First-principles data

| crystal | symmetry | case | measured | theory | remark | result |
|---|---|---|---|---|---|---|
| Pt-Au compound Pt3Au2 | R-3m, No. 166 | (0001)-oriented surface, 11.6 Å film | - | TASK | - | vacuum work function 5.76 eV |
| lithium lanthanum iron oxide LiLa2FeO6 | R-3, No. 148 | Rh dopant on a Fe site (Rh_Fe), 1 in 4 | - | DFT (r2SCAN) | not the ground state | total magnetic moment per cell 11 μB; maximum site-projected spin moment 2.457 μB |
| Pt-Pd-Al compound Pt2PdAl | Fmmm, No. 69 | - | - | hybrid DFT (HSE06) | - | electronic DOS in a window of about ±0.4 eV centered on the Fermi energy 0.403 states/eV per atom |
| SiO2 | Pnnm, No. 58 | N dopant on an O site (N_O) (site 1 of 3), 3.12% N | - | DFT (PBEsol) | - | total magnetic moment per cell 1 μB; maximum site-projected spin moment 0.565 μB |
| platinum nickel germanide Pt5NiGe4 | Amm2, No. 38 | (010)-oriented surface, 5.2 Å film | - | hybrid DFT (HSE06) | doubtful | electronic DOS in a window of about ±0.2 eV centered on the Fermi energy 0.398 states/eV per atom |
| Cu2Sb-type MnAlGe | P4/nmm, No. 129 | Fe dopant on an Al site (Fe_Al), 1 in 8 | - | DFT (LDA) | - | electronic DOS in a window of about ±0.4 eV centered on the Fermi energy 0.513 states/eV per atom; spin polarization near the Fermi level -6.63 %; total magnetic moment per cell 20.31 μB; maximum site-projected spin moment 2.694 μB |
| ilmenite-type MgGeO3 | - | Sn dopant on a Mg site (Sn_Mg), 1 in 8 | undoped MgGeO3 (Pbca): optical gap 5.68 eV (polycrystal, 295 K, diffuse reflectance) | LAK | - | calculated largest energy gap near the Fermi level 2.909 eV; calculated energy gap between occupied and unoccupied states 2.132 eV |
| Ti6CoSb2 | P-62m | neutral Sb vacancy, 27-atom cell | - | DFT (r2SCAN) | - | electronic DOS in a window of about ±0.4 eV centered on the Fermi energy 1.088 states/eV per atom |
| ordered Ba0.75Ca0.25Te0.25Se0.75 | Amm2, No. 38 | - | - | DFT (PBEsol) | doubtful | me* 0.39 m_0 |
| copper iridium sulfide CuIrS2 | - | thin film exposing the (11-20) face, about 14 Å thick (on the ordered crystal's own axes) | - | HSE12 | - | ionization energy 5.92 eV |
| Ti3TaMn2 | - | (101) film, about 11 Å thick (on the ordered crystal's own axes), with Cu for the outermost Mn | - | DFT (PBEsol) | - | calculated band gap 0.00 eV |
| Ag-Cu-Ga compound AgCuGa | P-6m2, No. 187 | Zn dopant on a Ga site (Zn_Ga), 1 in 12 | - | PET-MAD-S 1.6 (machine-learned potential) | - | substitutional energy -0.09 eV |
| Mn6Ge2P(10-10) surface | P-62m, No. 189 | 10.9 Å film | - | DFT (PBEsol) | - | calculated band gap 0.00 eV |
| Sc-Au-Ga compound ScAuGa | P63/mmc, No. 194 | (11-20)-oriented surface, 8.8 Å film | - | r2SCAN+SOC | - | vacuum work function 4.47 eV |
| Ga3AlBAs5 | Imm2, No. 44 | - | - | hybrid DFT (HSE06) | - | calculated largest energy gap near the Fermi level 1.249 eV; calculated energy gap between occupied and unoccupied states 1.249 eV |
| Rb5RaK4Cu2Sb4 | Cm, No. 8 | far pair | - | hybrid DFT (HSE06) | - | calculated largest energy gap near the Fermi level 1.224 eV |
| niobium tungsten molybdenum sulfide NbW2MoS8 | Pmm2, No. 25 | neutral W vacancy (V_W) (site 1 of 2), 24-atom cell, from the pure elements | - | r2SCAN+D3(BJ) | - | formation energy E_f 6.55 eV |
| Mn5Si3-type Zr5Si3 | P63/mcm | Bi substituting for Zr (8-fold site), 5% Bi | - | DFT (r2SCAN) | - | a-axis lattice constant 8.032 Å; lattice constant c 5.592 Å; average distance from the dopant site to its 8 nearest neighbors 2.923 Å; relative change in mean atomic volume 1.279 % |
| hexagonal YGaO3 | P63cm, No. 185 | Rh dopant on a Ga site (Rh_Ga), 1 in 6 | - | r2SCAN+rVV10 | doubtful: it includes the strain energy of another functional's geometry | substitutional energy 4.57 eV |
| Mn-Fe compound MnFe3 | P63/mmc, No. 194 | (0001)-oriented surface, 5.8 Å film | - | TM | - | total magnetic moment per atom 3.09 μ_B/atom |
| TaMoSe2Te2 | P3m1, No. 156 | As dopant on a Te site (As_Te) (site 1 of 4), 1 in 12 | - | hybrid DFT (HSE06) | doubtful | total magnetic moment per cell 5.968 μB; maximum site-projected spin moment 0.605 μB |
| cobalt aluminum boride Co8AlB3 | P422, No. 89 | - | - | PBEsol+DMFT | - | largest long-lived d-shell local moment in the paramagnetic state 0.481 μB; max. instantaneous d moment 1.492 μB; mass enhancement factor 1.827 |
| Ca-Zr-Pd compound Ca2ZrPd9 | P4/mmm, No. 123 | neutral Pd vacancy (V_Pd) (site 2 of 4), 24-atom cell | - | hybrid DFT (HSE06) | - | electronic DOS in a window of about ±0.4 eV centered on the Fermi energy 0.280 states/eV per atom |
| ordered Sn0.0625Ge0.375Si0.5625 | Pm, No. 6 | Pb dopant on a Si site (Pb_Si) (site 1 of 9), 1 in 18 | - | WC | - | calculated energy gap between occupied and unoccupied states 0.000 eV |
| scandium vanadium oxide Sc2V2O7 | C2/m, No. 12 | (010)-oriented surface, 8.9 Å film | - | hybrid DFT (HSE06) | - | mean nearest-neighbour (NN) spacing 1.827 Å; slab thickness between the outermost nuclei 7.685 Å; closest atom–atom distance 1.730 Å |
| Ti3ZnAl | Cmcm | (001) surface, 7.8 Å film | - | DFT (r2SCAN) | - | surface formation energy 1.90 J m-2 |
| strontium platinum hydride Sr2PtH4 | I4/mmm, No. 139 | neutral Sr vacancy (V_Sr), 35-atom cell | - | PBE0 | - | calculated largest energy gap near the Fermi level 1.970 eV; calculated energy gap between occupied and unoccupied states 1.970 eV |
| yttrium tungsten oxide YWO4 | Cmmm, No. 65 | - | - | hybrid DFT (HSE06) | - | calculated band gap 0.00 eV |
| Ga2Se2Te | I41md, No. 109 | Au dopant on a Ga site (Au_Ga), 1 in 16 | - | hybrid DFT (HSE06) | - | a-axis lattice constant 7.376 Å; lattice constant c 10.93 Å; average distance from the dopant site to its 4 nearest neighbors 2.608 Å; relative change in mean atomic volume 0.719 % |
| Cd6S5Te(100) surface | C2, No. 5 | 18.9 Å film | - | WC | - | E_vac − E_CBM 4.36 eV |
| CdHg4Se3Te2 | Cm | - | - | BLYP | - | calculated energy gap between occupied and unoccupied states 0.000 eV |
| CuAsO2 | P-1, No. 2 | 2D slab, 1 layer | - | HSE06+D3(BJ) | - | E_vac − E_CBM 2.14 eV |